Computed values

Sr$_4$GeS$_5$ in I4/mmm was studied in DD-RSH-CAM, where its computed smallest direct gap equals 2.033 eV.
Within revM06, GaAl$_2$N$_3$ in Imm2 (at a pressure of 12 GPa) is found to have a computed smallest direct gap of 6.503 eV. In experiments on GaAl2N3 (alloy, P63mc), the band gap is 4.87 eV (film, optical transmittance and reflectance).
TlAsF6 in R-3 (-1.5% biaxial strain in the (11-20) plane) was studied in DFT-PBEsol, where its computed smallest direct gap equals 4.787 eV.
Al$_5$As$_2$Sb$_3$ in Imm2 was studied in r²SCAN0, where its computed smallest direct gap equals 2.390 eV.
Ca3GeO5 in P-43m was studied in hybrid DFT (HSE06), where its computed smallest direct gap equals 4.154 eV, its hole mass (harmonic mean over directions) equals 2.090 m_e, its shear modulus (Hill average) equals 31.98 GPa, its Young's modulus (Hill average) equals 86.92 GPa, its elastic constant C11 equals 127.8 GPa and its elastic constant C12 equals 90.27 GPa.
ScOBr in P4/nmm was studied in r²SCAN+SOC, where its computed smallest direct gap equals 3.986 eV.
Within HISS, Ga$_4$AlAs$_5$ in I-4 is found to have a computed smallest direct gap of 2.177 eV, a hole mass (harmonic mean over directions) of 0.179 m_e, a shear modulus (Hill average) of 51.78 GPa, a Young's modulus (Hill average) of 127.8 GPa, a Poisson's ratio (Hill average) of 0.234 and a Vickers hardness (empirical estimate) of 7.819 GPa. In the lab, Al0.2Ga0.8As (alloy, F-43m) shows a band gap of 1.76 eV (film, low temperature, -400 mV bias, photocurrent onset).
Within mTASK, MgCdGe2As4 in I-4 is found to have a computed smallest direct gap of 1.364 eV.
Within hybrid DFT (HSE06), GaAl$_2$P$_3$ in Imm2 (uniaxial strain ε = -1% along [100]) is found to have a computed smallest direct gap of 2.574 eV.
Within HSEsol, CsK2Bi in Fm-3m is found to have a computed smallest direct gap of 0.849 eV.
Ba$_2$AuP in Fm-3m was studied in hybrid DFT (HSE06), where its computed smallest direct gap equals 1.308 eV.
TlBiS$_2$ (thallium bismuth disulfide) in R3m was studied in evGW0@r²SCAN, where its computed smallest direct gap equals 1.173 eV. In the lab, TlBiS2 (R-3m) shows a band gap of 0.4 eV.
CsNaPdH$_2$ in I4mm (under biaxial strain of -0.75% in the (001) plane) was studied in hybrid DFT (HSE06), where its computed smallest direct gap equals 1.599 eV.
Within hybrid DFT (HSE06), Ca$_3$NP in P6$_3$/mmc is found to have a computed smallest direct gap of 1.390 eV.
CaMg$_5$P$_4$ in P-3m1 was studied in DD-PBE0, where its computed smallest direct gap equals 2.763 eV.
Mg$_5$SeTe$_4$ in I-4m2 (under biaxial strain of -2% in the (001) plane) was studied in SCAN, where its computed smallest direct gap equals 2.747 eV.
Be2PN3 in Cmc21 (at 2.5 GPa) was studied in hybrid DFT (HSE06), where its computed smallest direct gap equals 6.471 eV.
Within TASK, Bi$_2$WO$_6$ (BWO) in Aea2 (at a pressure of 8 GPa) is found to have a computed smallest direct gap of 2.360 eV.
Ga$_2$Al$_3$P$_2$Sb$_3$ in R3m (at a pressure of 1.5 GPa) was studied in r²SCAN+SOC, where its computed smallest direct gap equals 0.613 eV.
Within DFT (r2SCAN), Cu2GaBS4 in I-4 (+4.5% uniaxial strain along [100]) is found to have a computed smallest direct gap of 2.057 eV.
monoclinic cobalt diarsenide was studied in mBJ (remark: doubtful: the gap is so narrow that the bands may be crossed or inverted), where its computed smallest direct gap equals 0.203 eV. When it is measured, the band gap is 0.35 eV (thermal gap, approximate).
Within DD-r²SCANH, 2H-tin(IV) sulfide in P-3m1 (under biaxial strain of -3% in the (0001) plane) is found to have a computed smallest direct gap of 3.045 eV. In the lab, unstrained SnS2 (P-3m1) shows a smallest direct gap of 2.88 eV (optical measurement).
ZrSn2S2Se4 in P3m1 was studied in rSCAN, where its computed smallest direct gap equals 1.227 eV.
Within PBE0-1/3, MgPb3SnS5 in R3m is found to have a computed smallest direct gap of 1.647 eV.